Within LDA, ordered In₀.₅Ga₀.₅Sb in P3m1, no. 156 (remark: without LO-TO splitting) is found to have a highest-frequency Γ mode without LO–TO splitting of 212 cm-1.
InGa₂P₂Sb in P3m1, no. 156 was studied in PBE+D3 (remark: without LO-TO splitting), where its highest-frequency Γ mode without LO–TO splitting equals 328 cm-1.
SrAl₂TiO₆ in R32, no. 155 was studied in rigid-ion Morse (force field) (remark: without LO-TO splitting), where its highest-frequency Γ mode without LO–TO splitting equals 868 cm-1.
Within PBEsol, wurtzite InN in P63mc (remark: without LO-TO splitting) is found to have a highest-frequency Γ mode without LO–TO splitting of 560 cm-1. When InN (F-43m) is measured, the highest zone-centre phonon is 457 cm⁻¹ (film, Raman scattering).
orthorhombic perovskite BaTiO₃ (+2% isotropic strain within the (010) plane) was studied in PBEsol (remark: without LO-TO splitting), where its highest-frequency Γ mode without LO–TO splitting equals 542 cm-1. Measurements on unstrained BaTiO3 (Amm2) find a highest zone-centre phonon of 532 cm⁻¹ (Raman scattering).
ordered TiGa₀.₂₅Al₀.₇₅ in Pmmm, no. 47 was studied in PBE (remark: without LO-TO splitting), where its highest-frequency Γ mode without LO–TO splitting equals 327 cm-1.
Within PET-OMAD-S+D3(BJ) (machine-learned potential), HfZrSSe₃ in P3m1, no. 156 (remark: without LO-TO splitting) is found to have a highest-frequency Γ mode without LO–TO splitting of 328 cm-1.
Within LDA, Cs₂PbZnBr₆ in Pmm2, no. 25 (remark: without LO-TO splitting) is found to have a highest-frequency Γ mode without LO–TO splitting of 250 cm-1.
Ba₂SnPbO₆ in I4/m, no. 87 was studied in PBEsol (remark: without LO-TO splitting), where its highest-frequency Γ mode without LO–TO splitting equals 663 cm-1.
FeMn₃ in Pm3̄m, no. 221 was studied in r²SCAN (remark: doubtful; without LO-TO splitting), where its highest-frequency Γ mode without LO–TO splitting equals 208 cm-1.
An ultrathin sheet of C was studied in r²SCAN (remark: without LO-TO splitting), where its highest-frequency Γ mode without LO–TO splitting equals 1598 cm-1.
Within PBEsol, ordered Cd₀.₅Zn₀.₅O in P4̄m2, no. 115 (in the unit cell of MgZnO₂) (remark: without LO-TO splitting) is found to have a highest-frequency Γ mode without LO–TO splitting of 593 cm-1.
3C-SiC in F4̄3m, no. 216 (uniaxial ε_[110] = +3%, ε⊥ = 0) was studied in GFN1-xTB (tight binding) (remark: without LO-TO splitting), where its highest-frequency Γ mode without LO–TO splitting equals 674 cm-1. In the lab, unstrained SiC (3C (zinc blende), F-43m) shows a highest zone-centre phonon of 797.5 cm⁻¹ (292 K, FTIR reflectance).
Within PBE, PbZrO3 in Amm2 (remark: without LO-TO splitting) is found to have a highest-frequency Γ mode without LO–TO splitting of 531 cm-1.
ThIn₄C₄ in I4/m, no. 87 was studied in PBEsol (remark: without LO-TO splitting), where its highest-frequency Γ mode without LO–TO splitting equals 573 cm-1.
Within optB88-vdW, ordered InTe₀.₅Se₀.₅ in R3m, no. 160 (remark: without LO-TO splitting) is found to have a highest-frequency Γ mode without LO–TO splitting of 206 cm-1.
Within PET-MAD-S 1.6 (machine-learned potential), Ti2GeSi in C222 (remark: without LO-TO splitting) is found to have a highest-frequency Γ mode without LO–TO splitting of 368 cm-1.
c-Si was studied in SevenNet-0 (machine-learned potential) (remark: without LO-TO splitting), where its highest-frequency Γ mode without LO–TO splitting equals 417 cm-1. In experiments on Si (Fd-3m), the highest zone-centre phonon is 520 cm⁻¹ (diamond cubic, single crystal, micro-Raman).
YLuO₃ in P3m1, no. 156 (in the unit cell of LaLuO₃) was studied in SevenNet-0 (machine-learned potential) (remark: without LO-TO splitting), where its highest-frequency Γ mode without LO–TO splitting equals 487 cm-1.
ordered Si₀.₇₅Sn₀.₂₅ in P4̄m2, no. 115 (+0.8% isotropic strain within the (001) plane) was studied in r²SCAN (remark: without LO-TO splitting), where its highest-frequency Γ mode without LO–TO splitting equals 451 cm-1.
Within PBEsol, ScNbO4 in P-4m2 (at 3 GPa) (remark: without LO-TO splitting) is found to have a highest-frequency Γ mode without LO–TO splitting of 670 cm-1.
Within MACE-MPA-0 (machine-learned potential), HfZr2TiSi4 in Pmm2 (remark: without LO-TO splitting) is found to have a highest-frequency Γ mode without LO–TO splitting of 354 cm-1.
Within SevenNet-l3i5 (machine-learned potential), Pt₆HgSn in R3̄m, no. 166 (remark: without LO-TO splitting) is found to have a highest-frequency Γ mode without LO–TO splitting of 174 cm-1.
K₂ReF₄Cl₂ in P4/mmm, no. 123 was studied in SevenNet-l3i5 (machine-learned potential) (remark: without LO-TO splitting), where its highest-frequency Γ mode without LO–TO splitting equals 549 cm-1.